Simulation summary

Q: What does PET-OMat-S (machine-learned potential) give for orthorhombic Fe3B (Pnma)?
A: The volume is 10 Å³ per atom.

Q: What does SevenNet-0 (machine-learned potential) give for Nb2Mg3CaN6 (P1)?
A: The volume is 13 Å³ per atom.

Q: What does rev-vdW-DF2 give for Nb2Se (P4/nmm)?
A: The volume is 19 Å³ per atom.
In the lab, Nb2Se (C2/m) shows a volume of 18.51 Å³/atom (diffraction).

Task: estimate the DFT-r2SCAN result for KTlCl4 (I41/a).
Answer: volume 31 Å³ per atom
When KTlCl4 (I41/a) is measured, the volume is 30.33 Å³/atom (diffraction).

Q: What does DFT-r2SCAN give for bcc Sr?
A: The volume is 56 Å³ per atom.
Experimentally, Sr (Fm-3m) has a volume of 56.32 Å³/atom (diffraction).

Task: estimate the DFT-PBEsol result for Rh3Ti2Y (P4/mmm).
Answer: volume 16 Å³ per atom

Task: estimate the PET-MAD-S 1.6 (machine-learned potential) result for MgLaAu4Zn2 (R-3m).
Answer: volume 19 Å³ per atom

Task: estimate the MACE-MPA-0 (machine-learned potential) result for ordered Hf0.5Zr0.5Ga (I4_1md).
Answer: volume 19 Å³ per atom